[MACE-MPA-0 (machine-learned potential)] Pb2SSe [P21/m], +2.4% uniaxial strain along [001]: average volume per atom = 28.9 Å^3/atom
[MACE-MPA-0 (machine-learned potential)] SnHfSiO6 [P2221], ordered, space group P2221, 0% unlike pairs: average volume per atom = 20.2 Å^3/atom
[DFT-PBEsol] rock-salt strontium sulfide [Fm-3m], P = 1.5 GPa: average volume per atom = 25.9 Å^3/atom; vs experiment: SrS (Fm-3m) at ambient pressure: volume = 27.27 Å³/atom (diffraction)
[DFT (LDA)] Ru2PtAg [P3m1], P = 4 GPa: average volume per atom = 14.1 Å^3/atom
[DFT-PBEsol] HfZr2VO8 [Amm2]: average volume per atom = 10.6 Å^3/atom
[DFT-PBEsol] ordered Si0.5Sn0.5 [Cm], under biaxial strain of -0.75% in the (001) plane: average volume per atom = 26.3 Å^3/atom
[PET-MAD-S 1.6 (machine-learned potential)] calcium hydride [Fm-3m]: average volume per atom = 13.0 Å^3/atom; vs experiment: CaH2 (Pnma): volume = 11.98 Å³/atom (diffraction)
[PET-OMat-S (machine-learned potential)] Ag3Cu3Sn2 [Pmm2], under biaxial strain of -1% in the (001) plane: average volume per atom = 17.0 Å^3/atom